{"formula": "PbBr2", "sg": "R-3m", "xc": "rev-vdW-DF2", "atomic volume [Å³ per atom]": 35.6, "lab value": "PbBr2 (Pnma): volume 30.34 Å³/atom (diffraction)"}
{"formula": "V2O5", "case": "sheet, +3% uniaxial strain along a shortest lattice vector", "xc": "PBE", "resulting in-plane strain in the transverse direction [%]": -2.155}
{"formula": "L12 ZnPt3", "xc": "PBE+rVV10L", "DOS within ~0.2 eV of EF [states/eV per atom]": 0.890, "mean carrier speed at the Fermi energy [10⁵ m/s]": 4.331}
{"formula": "In2S2Se", "sg": "Cc", "xc": "PBEsol", "remark": "doubtful", "DOS within ~0.2 eV of EF [states/eV per atom]": 0.009}
{"formula": "SnGe", "sg": "Pmma", "case": "uniaxially strained by +0.8% along [100]", "xc": "LAK", "remark": "doubtful", "DOS within ~0.2 eV of EF [states/eV per atom]": 0.059}
{"formula": "zincblende CdTe", "case": "(111) plane strained biaxially by +1%", "xc": "r2SCAN", "remark": "without LO-TO splitting", "top zone-centre optical mode [1/cm]": 135, "lab value": "unstrained CdTe (F-43m): highest zone-centre phonon 141 cm⁻¹ (Raman scattering)"}
{"formula": "AlIn6P4As3", "sg": "R3m", "xc": "PBEsol", "atomic volume [Å³ per atom]": 25.8}
{"formula": "AlGa6P4As3", "sg": "R3m", "xc": "PBEsol", "average electron effective mass [m_e]": 0.10}
{"formula": "SnAuLu", "sg": "P63mc", "xc": "PBE", "density of states at the Fermi energy [states/eV per atom]": 0.146}
{"formula": "Li6CO", "sg": "P-6m2", "xc": "MACE-MPA-0 (machine-learned potential)", "atomic volume [Å³ per atom]": 9.9}
{"formula": "ZnMgO2", "sg": "P-4m2", "case": "15 GPa", "xc": "PET-OMAD-S (machine-learned potential)", "atomic volume [Å³ per atom]": 10.0}
{"formula": "51R-SiC", "sg": "R3m", "case": "-0.75% uniaxial strain along [0001]", "xc": "r²SCANh", "calculated Eg (direct) [eV]": 4.144, "lab value": "unstrained SiC (3C, F-43m): smallest direct gap 6.0 eV (298 K)"}
{"formula": "K2PdC2", "sg": "P-3m1", "case": "-2.25% biaxial strain in the (10-10) plane, other dimensions held", "xc": "r2SCAN", "remark": "doubtful", "orientationally averaged effective hole mass (harmonic average) [m_e]": 0.669}
{"formula": "TaSe2", "sg": "R-3m", "xc": "LDA", "remark": "doubtful: it includes the strain energy of another functional's geometry", "energy relative to the 2H phase [meV per atom]": 21.68}
{"formula": "Al2BP3", "sg": "P3m1", "xc": "LDA", "average electron effective mass [m_e]": 0.33}
{"formula": "TiHfSe2Te2", "case": "nanosheet", "xc": "PBE", "remark": "doubtful", "DOS within ~0.2 eV of EF [states/eV per atom]": 0.281}
{"formula": "Na2O", "sg": "Pnma", "case": "uniaxially strained by +2% along [100]", "xc": "PBE", "average electron effective mass [m_e]": 0.29}
{"formula": "In2SrSbP", "sg": "P63mc", "case": "fixed CaIn2SbP cell", "xc": "MACE-MPA-0 (machine-learned potential)", "G_Hill [GPa]": 20.28, "VRH Young's modulus [GPa]": 53.74, "elastic constant C11 [GPa]": 75.23, "elastic constant C12 [GPa]": 34.11, "elastic constant C13 [GPa]": 42.53, "elastic constant C33 [GPa]": 72.92}
{"formula": "InS", "case": "nanosheet", "xc": "PBE+D2", "remark": "doubtful", "orientationally averaged effective hole mass (harmonic average) [m_e]": 3.918}
{"formula": "Nb2Pd3Te8", "sg": "Pbam", "xc": "PET-OMat-S+D3(BJ) (machine-learned potential)", "atomic volume [Å³ per atom]": 25.6}
{"formula": "Bi3Li2NaS6", "sg": "C2/m", "case": "(010) plane strained biaxially by +1.5%", "xc": "HSE06", "calculated energy band gap [eV]": 2.11}
{"formula": "CoSrTeO2", "sg": "P4/mmm", "xc": "PBEsol", "largest on-site spin moment [Bohr magnetons]": 1.957}
{"formula": "BiRh2Zr2Sb", "sg": "R3m", "case": "uniaxially strained by +1.5% along [0001]", "xc": "PBE", "unit-cell parameter a [Å]": 4.490, "lattice parameter c [Å]": 22.49, "ρ [g cm⁻³]": 9.122, "mean NN distance [Å]": 2.747, "shortest Bi–neighbor distance in the first coordination shell [Å]": 2.788, "first-shell Bi bond distance (max.) [Å]": 2.832}
{"formula": "VMo2N3", "sg": "P-6m2", "case": "+2.4% biaxial strain in the (11-20) plane", "xc": "PBEsol", "DOS within ~0.4 eV of EF [states/eV per atom]": 0.508, "energy difference ΔE with respect to the unstrained lattice [meV per atom]": 24.91, "average of the two in-plane principal stresses (tension taken as positive) [GPa]": 17.59}
{"formula": "Ta3Zr2", "sg": "R-3m", "xc": "EAM (force field)", "softest optical mode frequency at q = 0 (negative if unstable) [1/cm]": 105.0}
{"formula": "cubic TiSrO3", "sg": "Pm-3m", "xc": "WC", "average electron effective mass [m_e]": 0.54, "lab value": "electron mass 1.5 mₑ (a cyclotron mass, at a low temperature, by quantum oscillations, on electron-doped single crystals)"}
{"formula": "SnGeO2", "sg": "P4/nmm", "case": "(001) plane strained biaxially by +1.5%", "xc": "r²SCAN+rVV10", "softest optical mode frequency at q = 0 (negative if unstable) [1/cm]": -75.49}
{"formula": "MgZn3O4", "sg": "Pmm2", "case": "+1.6% uniaxial strain along [100]", "xc": "r2SCAN", "atomic volume [Å³ per atom]": 11.9}
{"formula": "Al6Co2RhRu3", "sg": "Cm", "case": "(001) plane strained biaxially by -1.2%", "xc": "PBE", "energy difference ΔE with respect to the unstrained lattice [meV per atom]": 4.855, "average of the two in-plane principal stresses (tension taken as positive) [GPa]": -5.086}
{"formula": "GeGaInTe4", "sg": "I-4m2", "xc": "MACE-MPA-0 (machine-learned potential)", "remark": "without LO-TO splitting", "top zone-centre optical mode [1/cm]": 155}
{"formula": "Sn2ZnMgO6", "sg": "R3", "case": "6 GPa", "xc": "PBEsol", "atomic volume [Å³ per atom]": 11.0}
{"formula": "beta-Cr2N", "sg": "P-31m", "case": "(0001)-plane biaxial strain: +1.5%, cell clamped out of plane", "xc": "PET-OMAD-S (machine-learned potential)", "energy difference ΔE with respect to the unstrained lattice [meV per atom]": 7.413, "average of the two in-plane principal stresses (tension taken as positive) [GPa]": 8.120}